DFT results

DFT (LDA) run on rubidium iron molybdate (RbFeMo2O8) (space group P-3m1) finished: maximum spin magnetic moment on a single atom = 0.885 μB; vs lab value: RbFeMo2O8 (P-3): ordered moment = 3.9 μB (for Fe, 2 K, neutron diffraction)
PBE0@PBE run on GaAlO3(0001) slab (space group R-3), 4.5 Å thick finished: calculated min. direct gap = 5.156 eV; vs lab value: GaAlO3 (alloy, R-3c): band gap = 6.45 eV (film, XPS energy-loss onset)
DFT-PBEsol run on Cr3Si-type Nb3Os, neutral missing osmium atom, simulation box of 32 atoms finished: density of states within about 0.4 eV of the Fermi energy = 0.776 states/eV per atom
MACE-MPA-0 (machine-learned potential) run on Ti2CSn MAX phase, lead substitutional on tin, 1 out of 8 finished: energy of substitution = 0.63 eV
DFT (LDA) run on GaB5P3As3 (space group P3m1), Zn substituting for B (site 3 of 5), 1 in 15 finished: density of states within about 0.4 eV of the Fermi energy = 0.062 states/eV per atom
DFT-r2SCAN run on NaH (space group Fm-3m), (110) surface, 8.5 Å film finished: VBM depth below vacuum = 4.22 eV
r²SCAN+D3(BJ) run on NaMgAs (space group P4/nmm), neutral missing magnesium atom, 48-atom supercell, referenced to the pure elements (remark: doubtful: it includes the strain energy of another functional's geometry) finished: formation energy E_f = 3.57 eV
DFT-PBE run on SrCeO3 (space group P3m1), (11-20) surface, 3.9 Å film finished: EA = 2.56 eV
DFT-r2SCAN run on HfThSi2O8(100) slab (space group I-4m2), 3.4 Å thick finished: VBM depth below vacuum = 7.25 eV
MACE-MPA-0 (machine-learned potential) run on palladium monosilicide (PdSi) (space group P213) finished: average volume per atom = 14.2 Å³ per atom; vs lab value: PdSi (Pnma): volume = 14.65 Å³/atom (diffraction)
DFT-PBE run on Li2AgF6(100) slab (space group P42/mnm), 4.7 Å thick finished: work function = 8.40 eV
PET-OMat-S (machine-learned potential) run on TiGeSi(001) slab (space group P2/c), 6.1 Å thick finished: γ_surf = 1.53 J m-2
DFT-PBEsol run on TaWCo4 (space group P-6m2), iron substitutional on cobalt (site 3 of 3), with 4.17% iron finished: unit-cell edge length a = 4.660 Å, unit-cell edge length c = 7.593 Å, average nearest-neighbor distance at the 6-coordinate dopant site = 2.323 Å, volumetric strain based on volume per atom = 0.136 %
DFT-PBEsol run on TiNbCN (space group R3m), (11-20) surface, 6.1 Å film finished: work function = 3.84 eV
DFT-PBEsol run on TiWRh2 (space group P4/mmm), molybdenum substitutional on tungsten, with 12.5% molybdenum finished: density of states within about 0.4 eV of the Fermi energy = 0.863 states/eV per atom
PET-MAD-S 1.6 (machine-learned potential) run on Al3GaF12 (space group Im-3m) finished: average volume per atom = 12.1 Å³ per atom